Computed values

formula  symmetry  system  experiment  method  remark  result
rock-salt SnSe  No. 225  Pb-on-Sn substitution (Pb(Sn)), sublattice concentration 1/16  -  HSE  doubtful: it includes the strain energy of another functional's geometry  substitution energy E_sub -0.39 eV
MgHgTe2  P3m1  (11-20) surface, 9.2 Å film  -  r²SCAN  -  specific surface energy 0.23 J/m²
orthorhombic ZrTiTa2N4  No. 25  Hf-on-Ti substitution (Hf(Ti)), sublattice concentration 1/4  -  r²SCAN  -  substitution energy E_sub -0.11 eV
trigonal Pt7Pd2(0001) surface  No. 162  thickness t = 20.3 Å  -  WC  -  DOS within ~0.2 eV of E_F 1.988 states/eV per atom
trigonal CaPdTeO6  No. 149  -  -  r²SCAN  -  calculated energy gap 2.15 eV
Y2Sc2AlN5  C2/m  (100) surface, 14.1 Å film  -  PET-OMAD-S (machine-learned potential)  -  specific surface energy 2.72 J/m²
W4MoS6Te4  -  P substituting for S (site 2 of 6) in a sheet, 1 in 18  -  GGA-PBEsol  doubtful  IP 4.87 eV
orthorhombic Zr2MoSi6  No. 21  neutral vacancy on the Zr sublattice (V(Zr)), 36-atom supercell  -  HSE  -  DOS within ~0.4 eV of E_F 0.269 states/eV per atom
monoclinic SrAu2SnSe2S2  No. 5  -  -  r²SCAN  doubtful: it relaxed to a cell whose proportions differ from the given one's by over 8%  atomic volume 27.8 Å³/atom
tetragonal Ta4Mo5  No. 139  Zr-on-Ta substitution (Zr(Ta)), sublattice concentration 1/12  -  PET-MAD-S 1.6 (machine-learned potential)  -  substitution energy E_sub 0.43 eV
tetragonal Ge4Si  No. 141  neutral vacancy on the Ge sublattice (V(Ge)) (next to 4 Ge), Si-rich limit, 50-atom supercell  -  MACE-MPA-0 (machine-learned potential)  -  defect formation enthalpy ΔH_f 1.90 eV
rhombohedral CrCl3  No. 148  freestanding sheet, number of layers: 1  CrCl3 (2D monolayer of edge-sharing CrCl6 octahedra, R-3): band gap = 2.68 eV (monolayer, film, 4.3 K, scanning tunnelling spectroscopy)  HSE  -  calculated energy gap 4.04 eV